Simulation summary

* Th2YC (P-3m1, #164), no spin: r2SCAN meta-GGA volume 27.3 A^3/atom
* LuTi2O5Br (Cm): r2SCAN meta-GGA volume 13.6 A^3/atom
* NiCrTi3H5 (Imm2, #44): r2SCAN meta-GGA volume 8.8 A^3/atom
* YScCo4Ge2Si2 (P4/mmm): r2SCAN meta-GGA volume 14.5 A^3/atom
* hexagonal Sb2Te: r2SCAN+rVV10 volume 31.8 A^3/atom
* AuPt (R-3m, #166): r2SCAN meta-GGA volume 16.3 A^3/atom
* Ba2Ge (Pnma): r2SCAN meta-GGA volume 39.0 A^3/atom; vs observed: volume = 38.42 Å³/atom (diffraction)
* AuGeP (R3m): optB86b-vdW volume 21.9 A^3/atom
* ZnMg2Y2 (I4/mmm, #139): r2SCAN meta-GGA volume 24.7 A^3/atom
* InCoLi2 (I-4m2, #119): r2SCAN meta-GGA volume 15.6 A^3/atom
* PbTa2Te4 (R-3m): r2SCAN+rVV10 volume 28.1 A^3/atom
* Cd3La (Fm-3m, #225): r2SCAN meta-GGA volume 25.0 A^3/atom